Simulation summary

Task: estimate the GGA-PBEsol result for orthorhombic VSe (space group Cmcm).
Answer: atomic volume 17 A^3/atom
Experimentally, VSe (P63/mmc) has a volume of 16.59 Å³/atom (diffraction).